formula & functional & computed bandgap energy [eV] & observed \\
\hline
beta-GaSe & GW (G₀W₀@PBE) & 1.79 & band gap 1.92 eV (powder, diffuse reflectance) \\